DFT results

Calculations on orthorhombic PdSe2 with r²SCAN yield a mean density of states in a window of roughly ±0.4 eV centred on E_F of 0.568 states/eV per atom.

Calculations on Se-site S (SSe) (site 2 of 4) in orthorhombic WHf3Se8 (tungsten hafnium selenide) (space group Pmm2) (sublattice concentration 1/16) with optB88-vdW yield a mean density of states in a window of roughly ±0.4 eV centred on E_F of 0.404 states/eV per atom.

With r²SCAN, we obtain for triclinic Sn2Si4CGe5 (space group P1) a mean density of states in a window of roughly ±0.4 eV centred on E_F of 0.110 states/eV per atom.

Calculations on Si-site Ga (GaSi) in trigonal CdSiCTe (space group P3m1) (sublattice concentration 1/9) with GGA-PBEsol yield a mean density of states in a window of roughly ±0.4 eV centred on E_F of 0.252 states/eV per atom.

Calculations on a neutral In-on-Ag antisite defect (InAg) (site 1 of 4) in orthorhombic Ag-In-Sn compound Ag6InSn (space group Pmm2) (32-atom host supercell) with revPBE yield a mean density of states in a window of roughly ±0.4 eV centred on E_F of 0.324 states/eV per atom.

Calculations on Ta-site Pb (PbTa) (3-fold site) in hexagonal ordered Ta0.5Nb0.5C (space group P-6) (Pb doping level: 11.1%) with GGA-PBEsol yield a mean density of states in a window of roughly ±0.4 eV centred on E_F of 0.415 states/eV per atom.

With GGA-PBEsol, we obtain for CrMoN2 (space group P-3m1) a mean density of states in a window of roughly ±0.4 eV centred on E_F of 0.642 states/eV per atom.

Calculations on Al-site Zn (ZnAl) (11-fold site) in trigonal Cu-Al compound Cu2Al3 (space group P-3m1) (1-in-27 doping, with +1.6% equibiaxial strain parallel to (0001)) with r²SCAN yield a mean density of states in a window of roughly ±0.4 eV centred on E_F of 0.248 states/eV per atom.

With GGA-PBEsol, we obtain for Ir-site Pt (PtIr) in rhombohedral Ru-Ir compound Ru5Ir (space group R32) (sublattice concentration 1/4) a mean density of states in a window of roughly ±0.4 eV centred on E_F of 0.830 states/eV per atom.

With GGA-PBE, we obtain for trigonal Pd6GeSi2 (space group P3) a mean density of states in a window of roughly ±0.4 eV centred on E_F of 0.227 states/eV per atom.

Calculations on Ta-site W (WTa) (site 1 of 2) in rhombohedral ordered Ta0.8Nb0.2C (space group R-3m) (W doping level: 25%) with DFT-LDA yield a mean density of states in a window of roughly ±0.4 eV centred on E_F of 0.343 states/eV per atom.

With r²SCAN, we obtain for C-site N (NC) (site 5 of 6) in trigonal ZrNb3Si2C6 (space group P3m1) (N doping level: 16.7%) a mean density of states in a window of roughly ±0.4 eV centred on E_F of 0.388 states/eV per atom.

Calculations on Hf-site Ta (TaHf) in L12 HfRh3 (sublattice concentration 1/8) with GGA-PBE yield a mean density of states in a window of roughly ±0.4 eV centred on E_F of 0.877 states/eV per atom.

Calculations on a neutral vacancy on the Zr sublattice (VZr) (site 1 of 2) in monoclinic HfZr2TiSi4 (hafnium zirconium titanium silicide) (space group Pm) (32-atom host supercell) with GGA-PBEsol yield a mean density of states in a window of roughly ±0.4 eV centred on E_F of 0.423 states/eV per atom.

Calculations on N-site C (CN) in orthorhombic AlBNP (space group Pmm2) (C doping level: 25%) with r²SCAN yield a mean density of states in a window of roughly ±0.4 eV centred on E_F of 0.122 states/eV per atom.

With GGA-PBEsol, we obtain for tetragonal In-Sn-Pb compound In2SnPb (space group I-42d) a mean density of states in a window of roughly ±0.4 eV centred on E_F of 0.542 states/eV per atom.

With GGA-PBE, we obtain for Si-site Ge (GeSi) (site 1 of 2) in monoclinic ordered Ba0.5Sr0.5Si2 (space group P2/m) (sublattice concentration 1/16) a mean density of states in a window of roughly ±0.4 eV centred on E_F of 0.276 states/eV per atom.

Calculations on a neutral vacancy on the Al sublattice (VAl) (site 1 of 2) in orthorhombic Pd-Li-Al compound Pd3Li3Al2 (space group Pmm2) (32-atom host supercell) with r²SCAN yield a mean density of states in a window of roughly ±0.4 eV centred on E_F of 0.351 states/eV per atom.

With r²SCAN, we obtain for the (11-20) surface of MnSb (space group P63/mmc) (8.0 Å film) a mean density of states in a window of roughly ±0.4 eV centred on E_F of 0.436 states/eV per atom, an electron spin polarization in an energy window around E_F of 17.92 % and a largest single-site spin moment (m_max) of 4.044 Bohr magnetons.

Calculations on orthorhombic Hf4C2N (space group F222) with DFT-LDA yield a mean density of states in a window of roughly ±0.4 eV centred on E_F of 0.400 states/eV per atom.

Calculations on Sn-site Ga (GaSn) in trigonal TiSnS2Se2 (space group P3m1) (sublattice concentration 1/4) with PBE+D3(BJ) yield a mean density of states in a window of roughly ±0.4 eV centred on E_F of 0.267 states/eV per atom.

With DFT-LDA, we obtain for a neutral vacancy on the S sublattice (VS) (site 4 of 4) in orthorhombic Mo3ReS8 (molybdenum rhenium sulfide) (space group Pmm2) (24-atom host supercell) a mean density of states in a window of roughly ±0.4 eV centred on E_F of 0.229 states/eV per atom.

Calculations on a neutral vacancy on the Hf sublattice (VHf) in trigonal HfMoCN (space group P3m1) (36-atom host supercell) with GGA-PBE yield a mean density of states in a window of roughly ±0.4 eV centred on E_F of 0.325 states/eV per atom.

Calculations on a neutral native Si interstitial (Si(i)) in trigonal TaSi4C5 (space group P3m1) (40-atom host supercell) with GGA-PBEsol yield a mean density of states in a window of roughly ±0.4 eV centred on E_F of 0.205 states/eV per atom.

Calculations on a neutral vacancy on the Pt sublattice (VPt) in pyrite-type PtBi2 (24-atom host supercell) with r²SCAN yield a mean density of states in a window of roughly ±0.4 eV centred on E_F of 0.447 states/eV per atom.

Calculations on Mo-site vanadium (15-fold site) in μ-Fe7Mo6 (V doping level: 16.7%) with GGA-PBE yield a mean density of states in a window of roughly ±0.4 eV centred on E_F of 1.142 states/eV per atom, an electron spin polarization in an energy window around E_F of -5.96 %, a total spin magnetic moment of the cell of 6.054 Bohr magnetons and a largest single-site spin moment (m_max) of 1.073 Bohr magnetons.

With revPBE, we obtain for Hf-site Ta (TaHf) (site 1 of 2) in monoclinic Hf3W3C5 (hafnium tungsten carbide) (space group Cm) (Ta doping level: 16.7%) a mean density of states in a window of roughly ±0.4 eV centred on E_F of 0.356 states/eV per atom.

Calculations on Zr2CS MAX phase (space group P63/mmc) with revTPSS yield a mean density of states in a window of roughly ±0.4 eV centred on E_F of 0.234 states/eV per atom.

Calculations on hcp Al with GGA-PBE yield a mean density of states in a window of roughly ±0.4 eV centred on E_F of 0.413 states/eV per atom, a directionally averaged bare plasma frequency of 12.84 eV, an ω_p (basal plane) of 12.52 eV, a bare c-axis plasma frequency ω_p,c of 13.45 eV, a ⟨ρλ⟩ (orientational average) of 4.727 10⁻¹⁶ Ω m² and a product of resistivity and electron mean free path in the ab plane of 4.948 10⁻¹⁶ Ω m². Experimentally, Al (Fm-3m) has a plasma energy of 15.2 eV (from fit of measured dielectric function to free-electron model, optical), a plasma energy of 15.1 eV (Drude plasma energy), a plasma energy of 14.8 eV and a product of resistivity and mean free path of 7.6 10⁻¹⁶ Ω m² (single crystal, by Fuchs' model, residual resistivity against thickness).

Calculations on a neutral interstitial B atom (B(i)) in tetragonal ZrCuSi2 (zirconium copper silicide) (space group P4/nmm) (-1% biaxial strain in the (001) plane of the ordered structure, 32-atom supercell) with GGA-PBE yield a mean density of states in a window of roughly ±0.4 eV centred on E_F of 0.248 states/eV per atom.

Calculations on a neutral H interstitial in MnP-type WP (space group Pnma) (32-atom cell) with r²SCAN yield a mean density of states in a window of roughly ±0.4 eV centred on E_F of 0.430 states/eV per atom.

Calculations on Ta-site Sb (SbTa) in a sheet of TaSe2 (tantalum selenide) (Sb doping level: 8.33%) with GGA-PBEsol yield a mean density of states in a window of roughly ±0.4 eV centred on E_F of 0.521 states/eV per atom.